C₃Si in Pmma, (001) in-plane biaxial strain of +4.5% / GGA-PBEsol / volume: 9 Å³/atom
elpasolite YKRb₂F₆ in Fm3̄m / BEEF-vdW / median energy of the optical transitions: 15.63 eV
SnTa₄C₂As in P6̄m2 / HSE / bulk modulus: 212 GPa
CoIrAgCu in Pmm2 / GGA-PBEsol / net magnetic moment: 0.5 μB/atom
3R-InAgO₂ / MACE-MPA-0 (machine-learned potential) (remark: without LO-TO splitting) / highest zone-center phonon frequency: 522 cm-1; vs expt.: highest zone-centre phonon = 614 cm⁻¹ (3-layer polytype, powder, Raman)
Al₇PBi₂Sb₄ in R3m / PET-OMAD-S (machine-learned potential) / elastic constant C44: 23.45 GPa / Poisson's ratio (Hill average): 0.279 / longitudinal speed of sound in a polycrystal: 4.254 km/s / transverse speed of sound in a polycrystal: 2.354 km/s / elastic Debye temperature: 255.6 K
Ta2Al3 in C2/m / MACE-MPA-0 (machine-learned potential) / volume: 16 Å³/atom
ThK₄S₄ in C2/m / SevenNet-l3i5+D3(BJ) (machine-learned potential) / formation energy: -1.6 eV/atom
Mn₇Co in Fm3̄m / r²SCAN (remark: not the ground state; doubtful) / density: 8.888 g/cm³ / mean distance to the nearest neighbour: 2.447 Å / lattice constant a: 6.920 Å / mean distance from the Mn site to its 12 nearest neighbours: 2.447 Å
Ni₃MnFe in Cmcm, at a pressure of 10 GPa / r²SCAN / longest distance from Mn to its first shell of neighbours: 2.643 Å / change in volume: -4.944 %
C₄Br₂F₆Te in C2/c / SG4 / hole mass (harmonic mean over directions): 2.389 m_e
BiGaPt₂Zr₂ in I4̄2d / r²SCAN / theoretical smallest direct gap: 1.084 eV
Al₃PtIr₂ in P4/mmm / SevenNet-l3i5 (machine-learned potential) / elastic constant C44: 48.69 GPa / Poisson's ratio (Hill average): 0.398 / longitudinal speed of sound in a polycrystal: 4.708 km/s / transverse speed of sound in a polycrystal: 1.937 km/s / elastic Debye temperature: 269.4 K
Sn₂Ni₃Sb in P4/mmm / r²SCAN / reflectance at 589 nm: 59.66 % / extinction coefficient at 589 nm: 3.710 / refractive index at 193 nm: 0.921 / extinction coefficient at 193 nm: 2.830
C10H4N2S2 in P21/c, +3% biaxial strain in the (010) plane / rVV10 / mean electron effective mass: 2.42 m_e
Al₅Co₄Ta in P4/mmm, (001) in-plane biaxial strain of -0.5% / r²SCAN+rVV10 / theoretical band gap: 0.0 eV
In₄Pd in I4₁/a / GGA-PBEsol / volume: 23 Å³/atom
PbGeSeO6 in P312, -0.75% uniaxial strain along [0001] / GGA-PBEsol / energy relative to the unstrained cell: 0.272 meV/atom / uniaxial stress, positive in tension: -0.898 GPa
ScRuBi₂O₆ in P4/mmm, with the lattice vectors of Bi₂RuFeO₆ / GGA-PBEsol / density of states within about 0.2 eV of the Fermi level: 0.452 states/eV per atom
Fe₃MnN₄ in Pc / MACE-MPA-0 (machine-learned potential) / bulk modulus: 81 GPa
Hg₅Pt in P6̄2m / MACE-MPA-0 (machine-learned potential) (remark: doubtful: it relaxed to a cell whose proportions differ from the given one's by over 8%) / lowest optical phonon at the zone centre (negative if imaginary): -29.97 cm⁻¹
3C-AlN / r²SCAN / mean electron effective mass: 0.37 m_e
MoLa₂O₆ in I4̄2m / GGA-PBEsol / onset of strong absorption (10 per μm): 4.067 eV / reflectance at 589 nm: 15.38 % / refractive index at 589 nm: 2.291 / extinction coefficient at 589 nm: 0.000 / refractive index at 193 nm: 2.005 / extinction coefficient at 193 nm: 1.332
Pr2ZrO2 in I4/mmm / HSE (remark: doubtful: it relaxed to a cell whose proportions differ from the given one's by over 8%) / volume: 25 Å³/atom